Calculated properties

Task: estimate the PBEsol result for GeSe2 (Pa-3, #205) (at the lattice parameters of PbSe2).
Answer: minimum optical phonon frequency ω_min at the Γ point (imaginary modes negative) -106.8 cm⁻¹

Task: estimate the PBEsol result for Sn5GeSi3C3 (Cm, #8) ((010) in-plane biaxial strain of -1%).
Answer: minimum optical phonon frequency ω_min at the Γ point (imaginary modes negative) 63.66 cm⁻¹

Q: What does HSE06 give for CrB-type ScSi (Cmcm) (-3% uniaxial strain along [010])?
A: The minimum optical phonon frequency ω_min at the Γ point (imaginary modes negative) is 201.0 cm⁻¹.

In experiments on unstrained Si3N4 (P63/m), the thermal conductivity is 30 W/(m K) (ceramic, hot-pressed, average of commercial grades) and the thermal conductivity is 69 W/(m K) (in the basal plane, 300 K). In experiments on unstrained Si3N4 (β, P63/m), the thermal conductivity is 180 W/(m K) (along c, from thermal diffusivity).
Q: What does PBEsol give for beta-Si3N4 (P63/m, #176) (under uniaxial strain of -1% in the [0001] direction)?
A: The minimum optical phonon frequency ω_min at the Γ point (imaginary modes negative) is 175.9 cm⁻¹, the orientation-averaged phonon thermal conductivity at 300 K is 155.1 W/mK, the lattice thermal conductivity κ_⊥ (normal to c) at 300 K is 104.7 W/mK, the lattice thermal conductivity in the c direction at 300 K is 255.9 W/mK and the orientation-averaged phonon thermal conductivity at 300 K for isotopically pure material is 161.8 W/mK.

Task: estimate the PET-OMAD-S (machine-learned potential) result for ZrPdSn (P63mc).
Answer: minimum optical phonon frequency ω_min at the Γ point (imaginary modes negative) 90.07 cm⁻¹

Q: What does r2SCAN give for ordered Al0.8Ga0.2P0.2As0.8 (R3m, #160)?
A: The minimum optical phonon frequency ω_min at the Γ point (imaginary modes negative) is 51.77 cm⁻¹.

Task: estimate the rev-vdW-DF2 result for 1T-TaSe2 (P-3m1, #164) (under uniaxial strain of -1.6% in the [11-20] direction).
Answer: minimum optical phonon frequency ω_min at the Γ point (imaginary modes negative) 150.9 cm⁻¹

Task: estimate the HSE06 result for Co2NiGe2 (R3m, #160).
Answer: minimum optical phonon frequency ω_min at the Γ point (imaginary modes negative) 118.2 cm⁻¹

Task: estimate the LDA result for Pb3Sn2SeTe4 (I4mm, #107).
Answer: minimum optical phonon frequency ω_min at the Γ point (imaginary modes negative) -34.49 cm⁻¹

Q: What does HSE06 give for PdNiGaAl (P4mm, #99)?
A: The minimum optical phonon frequency ω_min at the Γ point (imaginary modes negative) is 100.7 cm⁻¹.

Q: What does rVV10 give for Zr2SnS5Se (P3m1) (at 3 GPa)?
A: The minimum optical phonon frequency ω_min at the Γ point (imaginary modes negative) is 33.22 cm⁻¹.

Q: What does HSE06 give for Au4Si (I-42m) (-4.5% uniaxial strain along [110])?
A: The minimum optical phonon frequency ω_min at the Γ point (imaginary modes negative) is 29.96 cm⁻¹.

Q: What does SevenNet-0 (machine-learned potential) give for Al7As4Sb3 (R3m, #160)?
A: The minimum optical phonon frequency ω_min at the Γ point (imaginary modes negative) is 28.17 cm⁻¹.

Task: estimate the r2SCAN result for Na2CuBi (Cmcm, #63).
Answer: minimum optical phonon frequency ω_min at the Γ point (imaginary modes negative) 49.45 cm⁻¹

Task: estimate the r2SCAN result for Au7Si (Fm-3m, #225).
Answer: minimum optical phonon frequency ω_min at the Γ point (imaginary modes negative) -47.71 cm⁻¹

Task: estimate the PBEsol result for orthorhombic tridymite (SiO2) (C2221) (at 1.5 GPa).
Answer: minimum optical phonon frequency ω_min at the Γ point (imaginary modes negative) 54.59 cm⁻¹

Task: estimate the r2SCAN+D3(BJ)-ATM result for LuCuO2 (P63/mmc, #194) ((10-10) in-plane biaxial strain of -1%).
Answer: minimum optical phonon frequency ω_min at the Γ point (imaginary modes negative) 23.44 cm⁻¹, average high-frequency dielectric constant 4.848 and long-wavelength refractive index n_∞ averaged over polarisation directions 2.202

Q: What does SevenNet-0 (machine-learned potential) give for CrPb2 (I4/mmm, #139) (remark: not the ground state)?
A: The minimum optical phonon frequency ω_min at the Γ point (imaginary modes negative) is 47.05 cm⁻¹.

As measured, unstrained HfO2 (phase not stated) has an electronic permittivity of 4 (refractive index squared) and a refractive index of 1.95 (infrared).
Q: What does PBEsol give for cotunnite HfO2 (under uniaxial strain of -2% in the [010] direction)?
A: The minimum optical phonon frequency ω_min at the Γ point (imaginary modes negative) is 88.59 cm⁻¹, the average high-frequency dielectric constant is 5.792 and the long-wavelength refractive index n_∞ averaged over polarisation directions is 2.406.

Q: What does HSE06 give for In2Al2N3P (P3m1, #156)?
A: The minimum optical phonon frequency ω_min at the Γ point (imaginary modes negative) is 32.83 cm⁻¹.

Task: estimate the PBEsol result for PbSe2 (I4/mcm) (+1.5% biaxial strain in the (001) plane).
Answer: minimum optical phonon frequency ω_min at the Γ point (imaginary modes negative) -45.48 cm⁻¹

Q: What does PET-OMAD-S (machine-learned potential) give for ZrAuAl2 (P4/mmm)?
A: The minimum optical phonon frequency ω_min at the Γ point (imaginary modes negative) is 90.90 cm⁻¹.

Task: estimate the PBEsol result for TiRu2 (Fd-3m).
Answer: minimum optical phonon frequency ω_min at the Γ point (imaginary modes negative) -59.64 cm⁻¹

Q: What does PBEsol give for K2GeClBr3 (Immm, #71) (at the lattice parameters of Rb2GeClBr3)?
A: The minimum optical phonon frequency ω_min at the Γ point (imaginary modes negative) is -49.59 cm⁻¹.